Formula, Symmetry, Method, Remark, ΔHf [eV atom⁻¹], observed
rhombohedral In2LuAlS6, R3, r2SCAN, -, -1.25, -
MgCu2SiSe3Te, Cm, r2SCAN, -, -0.55, -
orthorhombic Co2InB2, Cmmm, PET-OMat-S (machine-learned potential), -, -0.08, -
rhombohedral TaNb2WO6, R3, HSE06, -, -1.95, -
tetragonal Pt2AgCu3, P4/mmm, MACE-MPA-0 (machine-learned potential), -, -0.09, -
hexagonal HgMoN2, P63mc, PBEsol, -, -0.03, -
CoS, F-43m, r2SCAN+rVV10, -, -0.36, CoS (phase not stated): formation enthalpy = -80.75 kJ/mol (precipitated)
rhombohedral GeSc2Te4, R3m, r2SCAN+rVV10+SOC, -, -0.98, -
orthorhombic Mg2ZnCdPt2O8, Imm2, mBEEF, -, -1.60, -
RuPtCuAl, Pmmm, r2SCAN, -, -0.43, -
monoclinic Sc4InGaN6, C2/m, PET-OMat-S (machine-learned potential), -, -1.23, -
tetragonal MoV2N, P4/nmm, PBEsol, -, -0.43, -
rhombohedral Sc4S, R-3m, LDA, doubtful: it includes the strain energy of another functional's geometry, -0.75, -
trigonal lithium monosilicide, P3m1, rev-vdW-DF2, -, -0.09, "LiSi (I41/a): formation enthalpy = -37 kJ/mol (at 298 K, from hydrogen sorption equilibria)"
tetragonal palladium monogermanide, P4/nmm, PBEsol, -, -0.46, -
tetragonal Ca2La4Pd5Pt, I4/mmm, r2SCAN, -, -0.82, -
YSc2AlN4, R3m, LAK, doubtful: it includes the strain energy of another functional's geometry, -1.72, -
Nb2Mo, I4/mmm, r2SCAN, -, -0.10, -
tetragonal AgCd2InS4, I-42m, PBEsol, -, -0.54, -
cubic Sc2ZnIn, Fm-3m, r2SCAN+SOC, -, -0.48, -
Sr2SF2, P-3m1, PBEsol, -, -3.23, -
CaRhP, P-6m2, OFR2, -, -0.98, -
monoclinic InAlSe3, Cc, LDA, -, -0.65, -
Ge5STe4, R3m, HSE06, -, -0.01, -